Simulation summary

crystal	space group	case	functional	remark	result	experiment
HfPdGe	P63mc	-	r²SCAN	-	shear modulus G 62 GPa; modulus of elasticity 164 GPa	-
T2-MgAl2C2	P-3m1	-	HSE	-	calculated electronic band gap 2.50 eV	-
Ca3LaMnBi5	P4mm	-	r²SCAN	-	calculated electronic band gap 0.00 eV	-
copper(II) selenide	P-3m1	-	r²SCAN+rVV10	-	average volume per atom 19.8 Å3/atom	CuSe (P63/mmc): volume = 19.31 Å³/atom (diffraction)
Sc4FePd3Sb4	P-43m	-	r²SCAN+rVV10	-	bulk modulus B0 107 GPa	-
In3O4	R3m	-	r²SCAN	-	total magnetic moment per atom 0.00 μB per atom	-
Zn2FeScO5	Pm	-	r²SCAN+U	-	energetic preference for ferromagnetism over the lowest-lying alternative ordering -171 meV per magnetic atom	-
Sr6Ge	P-62m	-	r²SCAN	the magnetic order is undecided	highest magnetic moment on any atom 0.13 μB; μ_0M_s 0.07 T; absolute spin polarisation at the Fermi level 39 %	-
MnBi2	P-3m1	(10-13) surface	r²SCAN+rVV10	-	work function Φ 4.07 eV	-
YSnVS5	P21/m	-	r²SCAN+rVV10	-	highest magnetic moment on any atom 1.73 μB; absolute spin polarisation at the Fermi level 0.00 %; energetic preference for ferromagnetism over the lowest-lying alternative ordering -15 meV per magnetic atom	-
Pr2Cd3Sb4	P3m1	-	r²SCAN+rVV10	4f moments left out	total magnetic moment per atom 0.00 μB per atom	-
Mg2OF2	R-3m	-	r²SCAN+rVV10	-	ρ 3.22 g/cm³; E_compound − E_competing phases 90 meV per atom; energy of cohesion 5.09 eV atom⁻¹	-
MgHfZn2	R3m	-	r²SCAN	the magnetic order is undecided	highest magnetic moment on any atom 0.64 μB; μ_0M_s 0.13 T; absolute spin polarisation at the Fermi level 4 %; energetic preference for ferromagnetism over the lowest-lying alternative ordering 1 meV per magnetic atom	-
Ti5Ni8Al3	Pm-3m	-	r²SCAN	-	shear modulus G 62 GPa; modulus of elasticity 166 GPa	-
NiSc2Se5	P-3m1	-	r²SCAN+rVV10	the magnetic order is undecided	total magnetic moment per atom 0.05 μB per atom	-
MnFe2Co	I4/mmm	-	r²SCAN	-	shear modulus G 86 GPa; modulus of elasticity 217 GPa	-
Al2C	P21/c	-	r²SCAN	-	average volume per atom 12.8 Å3/atom	-
Fe17O24	Pm	-	r²SCAN+U	-	total magnetic moment per atom 0.34 μB per atom	-
Pt4Ge	Cmmm	-	r²SCAN	-	total magnetic moment per atom 0.00 μB per atom	-
Zr4V3CrAs4	Pm	-	r²SCAN	-	absolute spin polarisation at the Fermi level 29 %	-
Ho3Mn3Fe8B4	P6/mmm	-	r²SCAN	-	average volume per atom 12.8 Å3/atom	-
K4(S2)(CO3)	P-6m2	-	r²SCAN	-	bulk modulus B0 22 GPa	-
palladium dioxide	P-3m1	-	HSE	-	calculated electronic band gap 2.46 eV	-
TiV2O6	P42/mnm	-	r²SCAN+U	-	shear modulus G 125 GPa; modulus of elasticity 322 GPa	-